Crystal  Symmetry  System  Functional  Calculated E_g^dir [eV]  experimental value
tetragonal Cd12Ge17B8O58  P-4  structure relaxed at the r²SCAN level  PBE0  4.73  -
orthorhombic ZrGeTe4  Cmc21  r2SCAN+rVV10 optimized structure  G0W0@r2SCAN  0.92  -
orthorhombic perovskite AgNbO3  Pbcm  -  r2SCAN+D4  2.07  band gap = 2.8 eV (polycrystal, UV-vis absorption)
rock-salt YbS  -  -  HSEsol  1.00  -
beta-Ga2O3  -  -  PBE0  4.90  smallest direct gap = 4.9 eV (β, ARPES)
monoclinic Tl2Hg3Se4  C2/c  -  r2SCAN+rVV10, corrected for spin-orbit coupling  1.39  optical gap = 1.57 eV (at an unstated temperature)
orthorhombic BaZnOS  Cmcm  -  vdW-DF-cx  2.41  -
monoclinic Tl2BiP2S7  C2/c  r2SCAN+rVV10 optimized structure  DD-RSH-CAM with spin-orbit coupling  2.76  -